SnSi₂O₆ [C2, monoclinic] / DFT (PBEsol) / maximum phonon frequency at Γ (simulation cell): 1059 1/cm
Ga3Te2Se, Sb substituting for Te (site 4 of 4) in a sheet, 12.5% Sb / DFT (PBEsol) / work function: 5.07 eV
titanium(IV) pyrophosphate [P2₁, monoclinic] / DFT (PBE) / enthalpy of formation: -2.46 eV atom⁻¹
(0001)-oriented α-boron surface, 8.3 Å thick / DFT (PBE) / work function: 4.86 eV [experimental value: B (amorphous): work function 4.45 eV]
SnSi₂ [Imm2, orthorhombic] / DFT (r2SCAN) (remark: doubtful: it includes the strain energy of another functional's geometry) / enthalpy of formation: 0.14 eV atom⁻¹
HfTi3Si8 [C222], Ge substituting for Si (next to 5 Si and 5 Ti), 1 in 24 / DFT (r2SCAN) / substitution energy E_sub: 0.25 eV
CdHgSe₂ [P4̄m2, tetragonal], bismuth dopant on a selenium site (BiSe), 25% Bi-doped / DFT (PBEsol) / unit-cell parameter a: 4.329 Å / c-axis lattice parameter: 6.503 Å / mean dopant-site bond length (CN = 4): 2.824 Å / relative change in mean atomic volume: 6.343 %
H₂NiO₂ [P3̄m1, trigonal], nanosheet, 1 monolayer / DFT (r2SCAN) / effective mass of electrons: 0.72 m₀
Mg₂SiGeO₆ [Cm, monoclinic] / PBE+D3 (remark: doubtful: it includes the strain energy of another functional's geometry) / E_mix (ref. MgGeO₃ and MgSiO₃, both C2/m): 8.391 meV per atom
zirconium silicon sulfide [P4/nmm, tetragonal] / DFT (LDA) / unit-cell parameter a: 3.492 Å / c-axis lattice parameter: 7.981 Å [experimental value: a = 3.55 Å (tetragonal)]
Bi2Sb2Se3Te3 [Cm] / PET-MAD-S 1.6 (machine-learned potential) / bulk modulus K: 25 GPa
SrB6 [Pm-3m], (110) surface, 5.9 Å film / DFT (r2SCAN) / work function: 4.87 eV [experimental value: SrB6 (Pm-3m): work function 2.67 eV (Richardson constant 0.14 A/cm2K2)]
scandium aluminate [R3c, rhombohedral] / DFT (PBE) / volume per atom: 10.0 A^3/atom [experimental value: ScAlO3 (Pnma): volume 9.30 Å³/atom (diffraction)]
(0001)-oriented hexagonal gadolinium(III) chloride surface, 6.1 Å thick / revPBE (remark: doubtful: it includes the strain energy of another functional's geometry) / surface energy σ: 0.22 J/m²
In₂AsSb [P3m1, trigonal], neutral native indium interstitial (Inᵢ), 36 atoms/cell / DFT (r2SCAN) / largest atomic shift in the host crystal: 0.208 Å
zinc-blende GaN [F-43m] / HSE06@PBE / computed smallest direct gap: 3.017 eV [experimental value: band gap 3.23 eV (β, 300 K, direct)]